Q: What does revTPSS give for rhombohedral perovskite caesium germanium chloride?
A: The volume is 33 Å³/atom.

Task: estimate the PBE0 result for rhombohedral NaInSe2 (No. 166) (on the r2SCAN structure).
Answer: calculated least direct gap 2.74 eV

Task: estimate the OFR2 result for cubic CeRh3 (No. 221).
Answer: volume 16 Å³/atom
As measured, CeRh3 (Pm-3m) has a volume of 16.28 Å³/atom (diffraction).

Q: What does BEEF-vdW give for mcconnellite (cuprous chromite)?
A: The volume is 11 Å³/atom.
In the lab, it shows a volume of 10.91 Å³/atom (diffraction).

Q: What does r2SCAN+rVV10 give for zincblende silver(I) iodide?
A: The cohesive energy is 2.56 eV per atom.
Experiment gives AgI (phase not stated) a cohesive energy of 108.3 kcal/mol.

Task: estimate the PBE+U result for gamma-Ag2WO4 (Fd-3m).
Answer: energy of formation -1.3 eV/atom
As measured, Ag2WO4 (phase not stated) has a formation enthalpy of -221.2 kcal/mol (298 K).

Q: What does HISS give for vacancy-ordered double perovskite cesium tin(IV) bromide (on the r2SCAN+rVV10 structure)?
A: The calculated band gap is 2.8 eV.

Task: estimate the LAK result for B20 iron germanide (No. 198).
Answer: longitudinal speed of sound 4.71 km/s, transverse speed of sound 2.66 km/s and Debye temperature 363 K
When it is measured, the Debye temperature is 390 K (cubic B20, single crystal, calorimetric, low-temperature specific heat).